DFT results

| Crystal | Symmetry | Theory | ΔHf [eV per atom] | experiment |
|---|---|---|---|---|
| Sr2LaSbO6 | Pn-3 | DFT (r2SCAN) | -2.8 | - |
| LaWN3 | R3c | DFT (r2SCAN) | -1.2 | - |
| Ruddlesden-Popper SrLa2Al2O7 | - | DFT (r2SCAN) | -3.5 | - |
| Ba3(PSe4)(PO4) | P-1 | DFT (r2SCAN) | -2.2 | - |
| BaPrMn2O5 | P4/mmm | DFT (r2SCAN) | -2.8 | - |
| SrCo2F6 | P-31m | r2SCAN+U | -3.0 | - |
| Ta2O5 | Cm | DFT (r2SCAN) | -3.0 | Ta2O5 (phase not stated): formation enthalpy -488.8 kcal/mol (298 K, combustion calorimetry) |
| SrCrO4 | P21/c | DFT (r2SCAN) | -2.6 | formation enthalpy -1435 kJ/mol (monoclinic) |
| FeV(P2O7)2 | P1 | r2SCAN+U | -2.3 | - |
| WMo2Te4Se2 | P3m1 | r2SCAN+rVV10 | -0.4 | - |
| Ba2Y2O5 | C2/m | DFT (r2SCAN) | -3.3 | - |
| Na2Ga2GeS6 | Fdd2 | DFT (r2SCAN) | -1.0 | - |
| Cs2Pb(NO3)2Cl2 | I4_1/amd | DFT (r2SCAN) | -1.2 | - |
| Zn3CoAl8O16 | P-4m2 | r2SCAN+U | -2.9 | - |
| rhombohedral GdOF | - | DFT (r2SCAN) | -4.1 | formation enthalpy -1201 kJ/mol (powder, 298 K, oxide melt drop solution calorimetry) |
| CaSn2N2 | R-3m | r2SCAN+rVV10 | -0.5 | - |
| SiNF | Pmn21 | r2SCAN+rVV10 | -2.2 | - |
| double perovskite Sr2EuSbO6 | - | DFT (r2SCAN) | -2.7 | - |
| Li2PbO3 | C2/c | DFT (r2SCAN) | -1.6 | - |
| CsGdS2 | R-3m | r2SCAN+rVV10 | -2.1 | - |
| Mg3SeS2 | Cc | DFT (r2SCAN) | -1.6 | - |
| Ge4Te3Se | P2/c | r2SCAN+rVV10 | -0.1 | - |
| KPt2S3 | R-3m | DFT (r2SCAN) | -0.8 | - |
| RbIn5S8 | C2/m | DFT (r2SCAN) | -0.9 | - |
| MnAlCr4S8 | F-43m | DFT (r2SCAN) | -1.1 | - |
| HgCdTe2 | Pmn2_1 | r2SCAN+rVV10 | -0.3 | - |
| phenacite (Be2SiO4) | - | DFT (r2SCAN) | -3.0 | formation enthalpy -2149.3 kJ/mol, or -3.1823 eV/atom (phenacite, 298 K) |
| Ca2Mn(PO4)2·2H2O | P-1 | r2SCAN+U | -2.4 | - |
| Ba3MgMo2O9 | C2 | r2SCAN+U | -2.8 | - |
| Lu2Ti4O11 | C2/c | DFT (r2SCAN) | -3.5 | - |
| CaSeO4 | Cmce | DFT (r2SCAN) | -1.8 | CaSeO4 (phase not stated): formation enthalpy -1112.1 kJ/mol (powder, 298 K, solution calorimetry) |
| Sr4Bi6O19 | I23 | DFT (r2SCAN) | -1.6 | - |